DFT results

With HSE06, we obtain for GaAl2BN4 (space group I-4) a calculated energy band gap of 4.36 eV.

With PET-OMAD-S (machine-learned potential), we obtain for Mg2ScPd2 (space group C2/m) (+0.8% uniaxial strain along [001]) (remark: without LO-TO splitting) a maximum zone-center phonon frequency (no LO-TO splitting) of 284 1/cm.

Calculations on LaAgMg5 (space group P4/mmm) with WC yield a mean density of states in a window of roughly ±0.4 eV centred on EF of 0.738 states/eV per atom.

Calculations on TiCuZnCd (space group Pmmm) (same cell size and shape as TiCuZnAl) with r2SCAN yield a mean density of states in a window of roughly ±0.2 eV centred on EF of 0.990 states/eV per atom and an average electron speed at the Fermi level of 3.291 10⁵ m/s.

With HSE06, we obtain for In2SnS (space group I-42d) (under uniaxial strain of +0.75% in the [110] direction) a strain-induced change in total energy of 0.349 meV per atom and a uniaxial stress (tension positive) of 0.470 GPa.

Calculations on Ti2VPt (space group P4/mmm) with OFR2 yield a calculated energy band gap of 0.00 eV.

With PBEsol, we obtain for Cs3LiMoWO8 (space group P3m1) a static εr of 8.0.

With r2SCAN, we obtain for Ti3WPd2 (space group Cmmm) a longest Pd bond length in the first coordination shell of 3.215 Å.

With PBEsol, we obtain for V3Zn6Al2Ga (space group C2/m) (under 6 GPa pressure) a mean density of states in a window of roughly ±0.4 eV centred on EF of 0.379 states/eV per atom.

Calculations on ZrTi2Ag (space group P4/mmm) with PBEsol+SOC yield a calculated energy band gap of 0.00 eV.

Calculations on NbWSi (space group Pnma) with SG4 yield a calculated energy band gap of 0.00 eV.

Calculations on CsAgMgTe2 (space group I-4m2) with mBEEF yield an electron band mass of 0.22 mₑ.

In experiments on VP2 (C2/m), a = 8.463, b = 3.105, c = 7.169 Å (Rietveld refinement of powder XRD, on the paper's own axes). In experiments on unstrained VP2 (C2/m), the density is 4.557 g/cm³ (X-ray). With r2SCAN, we obtain for VP2 (space group C2/m) (under uniaxial strain of -1.6% in the [001] direction) an a of 8.402 Å, a b-axis length of 3.122 Å, a length of lattice vector c of 7.043 Å, a mass density of 4.633 g cm⁻³, a ⟨dNN⟩ of 2.362 Å and a shortest center-to-vertex distance in the V coordination polyhedron of 2.407 Å.

With LDA, we obtain for TaNbMoP3 (space group R3) (remark: doubtful: it includes the strain energy of another functional's geometry) a formation energy per atom of -0.95 eV per atom.

Calculations on Mg2CoSn (space group P6_3/mmc) with PBEsol+DMFT yield a largest persistent d-electron local moment in the paramagnet of 0.205 μ_B, a largest unscreened (instantaneous) d-shell local moment of 1.319 μ_B and a quasiparticle mass renormalization of 1.371.

Measurements on unstrained AlSb (F-43m) find a band gap of 1.6 eV (300 K). With r2SCAN, we obtain for AlSb (space group P42/mnm) (-1.5% uniaxial strain along [110], other dimensions held) a calculated energy band gap of 1.02 eV.

Calculations on Hf3MnO (space group Pm-3m) with revTPSS yield a formation energy per atom of -0.98 eV per atom.

Calculations on SrLaAg2Sb2 (space group P-3m1) with PBEsol (remark: without LO-TO splitting) yield a maximum zone-center phonon frequency (no LO-TO splitting) of 173 1/cm.

Calculations on RePd2PtO6 (space group Cmmm) with OFR2 yield a cell volume per atom of 11.3 A^3/atom.

In the lab, CdGeP2 (I-42d) shows a band gap of 1.8 eV. Calculations on chalcopyrite CdGeP2 (space group I-42d) with GLLB-SC yield a calculated energy band gap of 1.58 eV.

Calculations on delta-Al3Ni2 (space group P-3m1) (+1.5% shear strain between [0001] and [11-20]) with r²SCAN+rVV10 yield a mean density of states in a window of roughly ±0.2 eV centred on EF of 0.234 states/eV per atom, a strain-induced change in total energy of 0.943 meV per atom and a shear stress of 1.537 GPa.

Calculations on GaVO4 (space group I-4) with r2SCAN yield an electron band mass of 2.01 mₑ.

Calculations on Zr2ZnGe (space group P4/mmm) with optB86b-vdW yield a mean density of states in a window of roughly ±0.2 eV centred on EF of 0.860 states/eV per atom and an average electron speed at the Fermi level of 3.581 10⁵ m/s.

Calculations on Cd2Zn6S5Se3 (space group P3m1) with PBEsol yield a Debye temperature derived from elastic moduli of 274.5 K.

Measurements on MgZn2O3 (alloy, P63mc) find a band gap of 3.99 eV (film, optical transmission). With HSE06, we obtain for MgZn2O3 (space group P3m1) ((0001) plane strained biaxially by +3%) a calculated Eg^dir of 2.746 eV.

With revM06, we obtain for ordered AlP0.5Sb0.5 (space group R3m) (under 2 GPa pressure) a calculated Eg^dir of 2.424 eV.

Calculations on CdZn2S2Se (space group C222) ((001) plane strained biaxially by +0.5%) with PBEsol yield a strain-induced change in total energy of 0.330 meV per atom and a mean in-plane stress σ∥ (positive = tensile) of 0.534 GPa.

With r²SCAN+rVV10, we obtain for ScMnCo4 (space group F-43m) a net magnetization of 1.64 μB/atom.

Calculations on NaLaTe2 (space group R-3m) with r²SCAN+D4 yield a cell volume per atom of 34.4 A^3/atom.

With PET-OMat-S (machine-learned potential), we obtain for GaIn3P3Sb (space group Cm) an isotropic shear modulus μ (Hill approximation) of 26.64 GPa, a modulus of elasticity (Hill average) of 67.99 GPa, a Hill-averaged Poisson ratio of 0.276, an empirical Vickers hardness estimate of 4.022 GPa, a polycrystalline longitudinal elastic wave velocity vl of 4.246 km s⁻¹ and a polycrystalline shear wave velocity of 2.361 km s⁻¹.

With r2SCAN, we obtain for SbAs3N4O4 (space group P1) an As–neighbour distance averaged over the 4 closest atoms of 1.747 Å.

Calculations on NbNiSi (space group I4/mmm) with MACE-MPA-0 (machine-learned potential) yield a cell volume per atom of 13.6 A^3/atom.